Computed values

KNaC2 in Pnma, (010) surface, 8.2 Å film / r2SCAN+D3(BJ)-ATM / valence band maximum below the vacuum level 4.94 eV
HfZrNiGeSi in Cm, #8 / r²SCAN / mean separation ⟨d⟩ between hafnium and its 8 closest neighbors 2.832 Å / mean separation ⟨d⟩ between zirconium and its 8 closest neighbors 2.835 Å
Na2AgSbCl6 in R3 / r²SCAN / calculated maximum gap around the Fermi energy 2.711 eV / calculated gap between the highest occupied and lowest unoccupied levels 2.711 eV
Fe4TiSi3 in P4/mmm, #123, neutral silicon on the titanium site (Si_Ti), 32-atom cell, from the pure elements / r²SCAN / formation energy 1.21 eV
half-Heusler HfPtPb / PET-MAD-S 1.6 (machine-learned potential) / shear modulus (VRH average) 43.74 GPa / E_VRH 117.8 GPa / C11 177.1 GPa / C12 102.9 GPa / C44 48.83 GPa / νH 0.346
Ga5NPAs3(100) surface in Imm2, #44, 7.6 Å film / HSE06 / surface energy 0.61 J/m2
rock salt hafnium nitride, lutetium substitutional on hafnium (Lu_Hf), 1 in 27 / r²SCAN / lattice parameter a 4.531 Å / avg. dopant–NN distance (6 neighbors) 2.302 Å / volumetric strain based on volume per atom 0.407 %
Ti8CN3 in P-4m2, #115, neutral missing titanium atom (V_Ti) (site 1 of 4), 24-atom cell, from the pure elements / PBEsol / formation energy 4.20 eV
Hf3ZrTi2N6 in P1, #1, neutral missing hafnium atom (V_Hf) (site 2 of 3), 36-atom cell / PBEsol / average DOS within approximately ±0.4 eV of the Fermi level 0.321 states/eV per atom
honeycomb lithium iridate / r²SCAN / lattice parameter a 5.273 Å / b-axis lattice constant 8.406 Å / length of lattice vector c 5.161 Å / mass density 7.871 g/cm^3 / mean nearest-neighbour distance 2.003 Å / β (conventional cell) 110.4 degrees; vs measured: a = 5.17, b = 8.937, c = 5.123 Å (powder XRD, on the paper's own axes)
Ge3S2Se in P21/m, #11, chlorine substitutional on sulfur (Cl_S) (site 2 of 2), 1 in 8 / MACE-MPA-0 (machine-learned potential) (remark: doubtful: it includes the strain energy of another functional's geometry) / substitutional energy -0.24 eV
MgMn2SnO6 in R3, #146 / revPBE0 / calculated maximum gap around the Fermi energy 2.717 eV / calculated gap between the highest occupied and lowest unoccupied levels 2.717 eV / largest atomic spin magnetic moment 4.542 Bohr magnetons
HfTiMoCu in P4mm, #99, neutral missing hafnium atom (V_Hf), 32-atom cell / r²SCAN / average DOS within approximately ±0.4 eV of the Fermi level 0.885 states/eV per atom
TaNb2Mo2Si10 in Fmmm, #69, neutral niobium on the molybdenum site (Nb_Mo), 45-atom cell / r²SCAN / average outward relaxation of the first-neighbor shell around the defect 0.026 Å / maximum displacement of a host atom from its unrelaxed position 0.037 Å
BaIrPdO6 in P312, (11-20) surface, 7.8 Å film / r²SCAN / average DOS within approximately ±0.2 eV of the Fermi level 0.409 states/eV per atom / spin polarization near the Fermi level 88.31 % / largest atomic spin magnetic moment 0.889 Bohr magnetons
Ag2PO4(001) surface in Fddd, #70, 8.9 Å film / PBEsol / workfunction 6.74 eV
CoBr2 in P-3m1, sheet, 1 layer / LDA / magnetic moment 1.00 μB/atom
MgYCu2 in Fm-3m, (110) surface, 11.6 Å film / r2SCAN+D3(BJ)+SOC / surface energy 1.42 J/m2
NiAlP(110) surface in F-43m, #216, 15.4 Å film / HSE06 / average DOS within approximately ±0.2 eV of the Fermi level 0.110 states/eV per atom
Rb2CdZn2O4 in C2/m, #12 / PBEsol / min. optical phonon freq. at Γ (imag. as negative) 43.36 1/cm
BaPb3(0001) surface in R-3m, #166, 22.9 Å film / HSE12s (remark: doubtful: it includes the strain energy of another functional's geometry) / surface energy 0.36 J/m2
Cu5AlP in P4/mmm, As substituting for P, 1 in 4 / PBEsol / average DOS within approximately ±0.4 eV of the Fermi level 0.303 states/eV per atom
CoPt2Cu4(010) surface in Immm, #71, 9.0 Å film / PET-OMat-S (machine-learned potential) / surface energy 1.74 J/m2
Cs2PdTe2 in Immm, (010) surface, 12.3 Å film / PBEsol / valence band maximum below the vacuum level 3.86 eV
HfZr2C3 in P-3m1, (10-10) surface, 8.5 Å film / HSE06 / calculated energy band gap 0.00 eV
Sr3Zn3Si2Ge in R32, #155 / HSE06 / longitudinal wave speed cL in a polycrystal 4.787 km s⁻¹ / transverse sound velocity vt of the polycrystalline aggregate 2.935 km s⁻¹ / θD^el 331.7 K
MoGaO4 in I41md, (110) surface, 4.6 Å film / r²SCAN / largest atomic spin magnetic moment 0.520 Bohr magnetons
PdNi4, (110) slab, about 9 Å thick ({100} on the underlying cubic axes), with Au for the outermost Pd / LDA / magnetic moment 0.57 μB/atom
AgGeSiP3 in Cm, #8 / PBEsol+D3(BJ) (remark: doubtful: it includes the strain energy of another functional's geometry) / E_f -0.02 eV/atom
anticotunnite lithium oxide, silver substitutional on lithium (Ag_Li) (3-fold site), 1 in 32 / r²SCAN / calculated maximum gap around the Fermi energy 4.257 eV / calculated gap between the highest occupied and lowest unoccupied levels 4.257 eV; vs measured: undoped Li2O (Fm-3m): band gap = 8.0 eV (single crystal)
cobalt(11-20) surface in P6/mmm, #191, 9.7 Å film / PBEsol / workfunction 5.07 eV; vs measured: Co (P63/mmc): work function = 5 eV (UPS)
Cs2Ca2H2Cl3F in Fmmm, #69 / r²SCAN / θD^el 274.8 K